Calculated properties

formula	space group	case	experiment	theory	remark	theoretical smallest direct gap [eV]
LaLuO6Y2	Cm	-	-	DFT (PBEsol)	-	4.153
ordered Sn0.5Si0.5O2	Cmmm	(010) surface plane, film 9.8 angstroms in thickness	-	HSE06@PBE	-	2.970
ordered Sn0.25Ge0.75	P3m1	(11-20) surface plane, 6.3 Å film with H-terminated surfaces	-	DFT (PBE)	-	1.653
Mg2Si	-	(111) film, about 15 Å thick, with Be for the outermost Mg	-	DFT (PBE)	-	0.914
SeTeW	P63mc	2D sheet, 2L	-	r2SCAN meta-GGA	-	0.733
niobium pentoxide	Pmmn	(010) surface plane, film 19.5 angstroms in thickness	bulk Nb2O5 (orthorhombic T-phase, Pbam): band gap 3.42 eV (powder, UV-vis spectroscopy)	DFT (PBEsol)	-	1.635
Cd3Hg2S3Se2	R3m	(11-20) surface, 8.6 Å film	-	DFT (PBE)	-	1.105
In3As2Sb	I-4m2	(100) surface, 4.4 Å film	-	DFT-LDA	-	1.021
ordered W0.5Mo0.5STe	Cm	-	-	rev-vdW-DF2	-	1.125
MgSn3O4	Pmm2	sheet, 1 layer	-	HSE06 hybrid DFT	-	3.586
ordered InSe0.5S0.5	R3m	2D sheet, number of layers: 1	-	HSE06@PBE	-	2.533
ordered In0.5Ga0.5Te	P63mc	2D sheet, number of layers: 1	-	HSE03	-	1.998
Al2As3Ga	Imm2	-	-	HSE06@PBE	-	2.205
strontiofluorite (strontium fluoride)	-	-	-	PW91	-	6.933
beta-Ge3N4	P63/m	(0001) surface, 7.8 Å film	-	HSE06 hybrid DFT	-	1.803
ordered ZnS0.5Se0.5	R3m	(11-20) surface plane, film 7.8 angstroms in thickness	-	PBE0@PBE	-	3.978
In2N3Sc	Cmc21	-	-	DFT-LDA	-	1.675
ordered PbSe0.6Te0.4	C2/m	-	-	HSE06 hybrid DFT	-	1.014
Al3PN2	Cmc21	(110) surface, 10.1 Å film	-	PBE0@PBE	-	4.212
aluminum nitride	-	(10-10) surface plane, film 10.8 angstroms in thickness	bulk AlN (wurtzite, P63mc): band gap 6.2 eV (300 K, direct)	DFT (PBEsol)	-	2.659
ordered Cd0.5Zn0.5Cl2	C2/m	2D sheet, 2L	-	HSE06@PBE	-	5.249
germanium telluride	P63/mmc	(10-10) surface plane, film 7.4 angstroms in thickness	-	DFT (PBE)	doubtful: the gap is so narrow that the bands may be crossed or inverted	0.163
HSi4	-	2D sheet, F substituted for the outermost H atoms	-	HSE06@PBE	-	2.227
CdHg2Se3	P3m1	(11-20) surface plane, film 6.5 angstroms in thickness	-	DFT (PBEsol)	-	0.891
Ga2TeSe	P3m1	sheet, 1 layer	GaTe0.5Se0.5 (alloy, monoclinic, C2/m): band gap 1.8 eV (nanostructure, photoluminescence)	HSE06@PBE	-	1.919
KNO3 phase IV	Pnma	(010) surface, 5.3 Å film	-	HSE06 hybrid DFT	-	5.518
AgFSeSr	P4/nmm	(100) surface plane, film 8.4 angstroms in thickness	-	HSE06@PBE	-	1.669
rutile hafnium oxide	P42/mnm	-	HfO2 (phase not stated): smallest direct gap 5.9 eV	HSE06@PBE	-	5.839
ClHK2	R-3m	(11-20) surface plane, film 8.6 angstroms in thickness	-	HSE06 hybrid DFT	-	3.792
Sb2Te3	Pnma	-	-	HSEsol	-	0.744
wurtzite boron phosphide	P63mc	(10-10) surface plane, film 8.3 angstroms in thickness	BP (F-43m): smallest direct gap 4.25 eV (film, photo- and electroreflectance)	DFT-LDA	-	1.710
anhydrite (CaSO4)	Cmcm	(100) surface, 7.0 Å film	-	DFT (PBEsol)	-	5.819